[PBE+D3(BJ)] CaFCl [P63/mmc]: calculated direct gap Eg,dir = 5.635 eV
[LDA] Sb2SeTe2 [R3m], free-standing 2D crystal, 3 layers (remark: doubtful: the gap is so narrow that the bands may be crossed or inverted): calculated direct gap Eg,dir = 0.145 eV; vs lab value: bulk Sb2SeTe2 (alloy, R-3m): band gap = 0.24 eV (300 K, infrared transmission)
[HSE06] BiSbSTe2 [R3m]: calculated direct gap Eg,dir = 0.777 eV
[HSE03] ordered PbS0.5Se0.5(11-20) [R-3m], 8.6 Å film: calculated direct gap Eg,dir = 1.772 eV; vs lab value: bulk PbS0.5Se0.5 (alloy, Fm-3m): band gap = 0.33 eV (300 K)
[HSE06] CuInTe2(110) [I-42d], 8.7 Å film: calculated direct gap Eg,dir = 1.561 eV; vs lab value: bulk CuInTe2 (I-42d): band gap = 0.95 eV
[r2SCAN] NaAlGe [P4/nmm], (100) surface, 4.2 Å film: calculated direct gap Eg,dir = 0.288 eV
[HSE06@PBE] rutile-type ZrO2(100), 9.8 Å film: calculated direct gap Eg,dir = 5.876 eV; vs lab value: bulk ZrO2 (monoclinic, P21/c): smallest direct gap = 5.3 eV (electron energy loss spectroscopy)
[HSE06] InSb3Se2Te4 [Pm], free-standing 2D crystal, 1 layer: calculated direct gap Eg,dir = 1.040 eV
[LDA] layered hexagonal AlN: calculated direct gap Eg,dir = 3.299 eV; vs lab value: AlN (F-43m): smallest direct gap = 5.93 eV (film, spectroscopic ellipsometry)
[PBEsol] In2GaSb3 [P3m1], (11-20) surface, 4.5 Å film: calculated direct gap Eg,dir = 1.278 eV
[HSE06@PBE] CuPt-ordered GaP0.5As0.5(11-20), 7.8 Å film: calculated direct gap Eg,dir = 2.301 eV; vs lab value: GaP0.5As0.5 (alloy, F-43m): smallest direct gap = 2.04 eV (polycrystal, 1e+17 carriers per cm³, 300 K, electroreflectance)
[LDA] ordered Cd0.5Zn0.5Te(11-20) [P3m1], 8.8 Å film: calculated direct gap Eg,dir = 1.831 eV